Computed values

Ge2HfTiO6 (P4/mmm, #123) / DFT-PBE / cell parameter a: 4.016 Å / unit cell dimension c: 7.930 Å / density: 6.071 g/cc / mean NN distance: 2.114 Å
AuBiH4 (gold bismuth hydride) (Cmmm, #65), pressure: 2 GPa / optB88-vdW / mean atomic volume: 12.8 Å^3/atom
ordered TiSi0.5Ge0.5 (Pmmm, #47), [001] axis strained uniaxially by -2% / DFT-PBEsol / mean atomic volume: 14.8 Å^3/atom
rutile SnO2 (P42/mnm) / DFT-PBE (remark: doubtful) / ⟨ε∞⟩: 4.818 / polarization-averaged long-wavelength refractive index: 2.195 [measured: electronic permittivity = 4 (rutile), refractive index = 2.1]
NaFeMnO4 (sodium iron manganese oxide) (Imma, #74), [001] axis strained by +1.5%, remaining dimensions unchanged / DFT-PBEsol / net magnetic moment μ: 0.27 μB/atom
CoCuSi2 (cobalt copper silicide) (Pmc2_1, #26), under biaxial strain of +2% in the (001) plane / DFT-PBEsol / mean atomic volume: 12.4 Å^3/atom
TiW2NbCo8 (R3m) / DFT-PBEsol / density: 11.44 g/cc / mean NN distance: 2.434 Å / cell parameter a: 4.642 Å / unit cell dimension c: 22.86 Å / mean W-site bond distance (CN = 16): 2.746 Å
LuSc5Ta2O14 (C2), +1.2% biaxial strain in the (001) plane / DFT-PBEsol / hole conductivity effective mass (directional harmonic mean): 1.775 mₑ / strain energy: 2.357 meV atom⁻¹ / average of the two in-plane principal stresses (tension taken as positive): 3.046 GPa
Mg2Br3I (P3m1), +3% uniaxial strain along [11-20], other dimensions held / PBE+D3(BJ) / mean NN distance: 2.711 Å / shortest I nearest-neighbour distance: 2.856 Å / d_max from I to its first coordination shell: 2.885 Å
AlW6SiC4 (P-6m2, #187), same cell size and shape as Ti6AlSiC4 / DFT-PBEsol / electronic density of states near the Fermi level (within about 0.4 eV): 0.619 states/eV per atom
Heusler Co2FeGe / revPBE / average band velocity magnitude at EF: 3.500 10⁵ m/s / largest single-site spin moment (m_max): 2.937 μB
ScIn2GaN4 (scandium indium gallium nitride) (P3m1, #156), under biaxial strain of +2.4% in the (0001) plane / DFT-PBE / mean atomic volume: 15.1 Å^3/atom
SnSi3 (P3m1), -1.6% biaxial strain in the (0001) plane / DFT-PBE / lattice strain perpendicular to the (0001) planes: 0.588 %
AlB3N4 (Pmm2) / GFN1-xTB (tight binding) (remark: doubtful: it relaxed to a cell whose proportions differ from the given one's by over 8%) / hole conductivity effective mass (directional harmonic mean): 1.355 mₑ
AlGa3P3As (Cm, #8), under biaxial strain of -1.5% in the (001) plane / HSE06@PBE / theoretical VBM–CBM gap: 2.08 eV
hcp gold (P6_3/mmc, #194) / PET-MAD-S 1.6 (machine-learned potential) / mean atomic volume: 17.9 Å^3/atom [measured: volume = 17.77 Å³/atom (diffraction)]